{"compound": "bct In", "system": "ε_biax = +1.5% in the (100) plane", "method": "HISS", "computed band gap [eV]": 0.00, "experiment": "unstrained In (I4/mmm): band gap 0 eV (a metal, no gap)"}
{"compound": "Tl3In2Cl2Br3", "space_group": "Cm", "system": "-2.4% biaxial strain in the (001) plane", "method": "PBEsol", "lowest optical phonon at the zone centre (negative if imaginary) [cm⁻¹]": 26.54}
{"compound": "Co2Fe", "space_group": "No. 15", "system": "uniaxial strain ε = -1.2% along [010]", "method": "SevenNet-0 (machine-learned potential)", "lowest optical phonon at the zone centre (negative if imaginary) [cm⁻¹]": 108.4}
{"compound": "Na2TaBiO6", "space_group": "R3", "system": "-1.6% biaxial strain in the (10-10) plane", "method": "DD-r²SCANH", "computed band gap [eV]": 3.44}
{"compound": "gamma-FeSi2", "method": "r2SCAN", "lattice constant a [Å]": 5.343, "density [g/cm³]": 4.877, "mean distance to the nearest neighbour [Å]": 2.314, "experiment": "a = 5.43 Å (γ, cubic CaF2 type, metastable phase); FeSi2 (Cmce): density 4.75 g/cm³ (pycnometry)"}
{"compound": "AsBr6Li2Tl", "space_group": "No. 148", "method": "HSE06", "volume [Å³ per atom]": 31.5}
{"compound": "ordered YIn0.5Ga0.5", "space_group": "No. 38", "method": "r²SCAN+rVV10", "density of states within about 0.2 eV of the Fermi level [states/eV per atom]": 0.764}
{"compound": "MgPt3S8", "space_group": "No. 166", "method": "HSE06+D3(BJ)", "remark": "without LO-TO splitting", "highest zone-center phonon frequency [cm⁻¹]": 375}
{"compound": "LaTaNbIr2", "space_group": "F222", "method": "SCAN", "density of states within about 0.4 eV of the Fermi level [states/eV per atom]": 0.590}
{"compound": "Pd3TeSe5", "space_group": "P3m1", "method": "HSE06+D3(BJ)", "formation energy [eV per atom]": -0.35}
{"compound": "InMo2O8Rb", "space_group": "No. 164", "method": "HSE06", "lattice constant a [Å]": 5.855, "lattice constant c [Å]": 7.814, "density [g/cm³]": 3.723, "mean distance to the nearest neighbour [Å]": 1.890, "experiment": "a = 5.817, c = 7.623 Å (diffraction)"}
{"compound": "AlY2Zn", "space_group": "No. 44", "method": "PET-OMAD-S (machine-learned potential)", "remark": "without LO-TO splitting", "highest zone-center phonon frequency [cm⁻¹]": 250}
{"compound": "Sn4ZrS4Se6", "space_group": "P3m1", "method": "r²SCAN0", "computed band gap [eV]": 2.27}
{"compound": "CuInLa2Si2", "space_group": "No. 187", "method": "r2SCAN", "formation energy [eV per atom]": -0.62}
{"compound": "GeLa2Ru2Si", "space_group": "No. 99", "system": "at 4 GPa", "method": "r2SCAN", "lattice constant a [Å]": 4.251, "lattice constant c [Å]": 6.910, "density [g/cm³]": 7.723, "mean distance to the nearest neighbour [Å]": 2.643, "shortest distance from Ge to its first shell of neighbours [Å]": 2.495, "longest distance from Ge to its first shell of neighbours [Å]": 2.495}
{"compound": "CsLaSe2", "space_group": "No. 166", "method": "PBEsol", "mean electron effective mass [electron masses]": 0.54}